PBE gives B₆BrK₃O₁₀ (R3m, rhombohedral) a formation enthalpy of -2.35 eV per atom. PBEsol predicts that Heusler Ni2VSn (Fm-3m) has a formation enthalpy of -0.14 eV per atom. optB86b-vdW gives boron carbide (Cm, monoclinic) a formation enthalpy of -0.12 eV per atom. In experiments on B4C (R-3m), the formation enthalpy is -17.1 kcal/mol (298 K). r²SCAN gives FeTi (Pm3̄m, cubic) a formation enthalpy of -0.23 eV per atom. Experiment gives it a formation enthalpy of -45 kJ/mol (at 298 K, by solution calorimetry). vdW-DF-cx gives B2 AgLa a formation enthalpy of -0.24 eV per atom. r2SCAN+D3 predicts that CsGdHgSe3 (Cmcm) has a formation enthalpy of -1.45 eV per atom. SCAN gives bowieite (rhodium(III) sulfide) a formation enthalpy of -0.65 eV per atom. In the lab, it shows a formation enthalpy of -243 kJ/mol (orthorhombic, 298 K). MS2 predicts that α-Sr3(PO4)2 (R-3m) has a formation enthalpy of -2.99 eV per atom. Experimentally, it has a formation enthalpy of -980 kcal/mol, or -3.27 eV/atom (298 K). LDA predicts that delta-TiH2 (Fm-3m) has a formation enthalpy of -0.70 eV per atom. Measurements on it find a formation enthalpy of -144.4 kJ/mol (powder, experimental value quoted from a compilation). r2SCAN+D4 predicts that pyrite-type manganese ditelluride has a formation enthalpy of -0.43 eV per atom. Measurements on it find a formation enthalpy of -125.6 kJ/mol. HSE06 predicts that spinel zinc thiochromite has a formation enthalpy of -1.07 eV per atom. RPBE predicts that Ba₃Cs₂O₁₄P₄ (P2₁2₁2₁, orthorhombic) has a formation enthalpy of -2.48 eV per atom. r2SCAN+D3 gives Mn₃Sn (P6₃/mmc, hexagonal) a formation enthalpy of -0.06 eV per atom. revPBE predicts that rock-salt hafnium carbide has a formation enthalpy of -0.89 eV per atom. Measurements on it find a formation enthalpy of -227 kJ/mol, or -1.176 eV/atom (298 K, combustion calorimetry). r2SCAN+D3 predicts that titanium trisulfide (P2₁/m, monoclinic) has a formation enthalpy of -1.15 eV per atom. PBE+D3 predicts that rutile-type iron(II) fluoride (remark: D3 may have made this false) has a formation enthalpy of -1.93 eV per atom. Measurements on it find a formation enthalpy of -711.3 kJ/mol (298 K).